| Compound | Symmetry | System | observed | Functional | Remark | Calculated energy band gap [eV] |
|---|---|---|---|---|---|---|
| wurtzite-derived Mg₂PN₃ | - | biaxially strained by +2% in the (100) plane | unstrained Mg2PN3 (Cmc21): band gap = 5.3 eV (powder, N K-edge X-ray emission and absorption spectroscopy) | HSE | - | 4.86 |
| K3Ag3P2 | R-3m | on the lattice of K3Ag3As2 | - | DD-r²SCANH+SOC | - | 2.18 |
| rhombohedral NaSbTe₂ | R-3m, No. 166 | - | NaSbTe2 (alloy, Fm-3m): band gap = 0.47 eV | GGA-PBEsol | - | 0.67 |
| trigonal AlRu₂ | P-3m1, No. 164 | using the Cu₂Al cell parameters | - | HSE | - | 0.00 |
| tetragonal ZnMgS₂ | I-42d, No. 122 | - | - | r²SCAN | - | 3.41 |
| rhombohedral ZnMg₄O₅ | R-3m, No. 166 | biaxially strained by +1.6% in the (0001) plane | - | HSE | - | 5.15 |
| MgCd4Se5 | I-4m2 | - | - | GGA-PBEsol | - | 0.81 |
| Cu5In | C2/m | - | - | LDA (VWN) | - | 0.00 |
| monoclinic TaZn₄PN₆ | Cm, No. 8 | using the Zn₄AsPN₆ cell parameters | - | mBJ | - | 3.26 |
| tetragonal ZnTiZr | I4mm, No. 107 | - | - | HISS+SOC | - | 0.00 |
| LaYTl2S4 | P2/m | - | - | DSH | - | 2.56 |
| monoclinic Cr₄Se₅S₃ | Cm, No. 8 | - | - | HSEsol | doubtful: a missing or small moment may come from starting with too little spin, or none | 0.75 |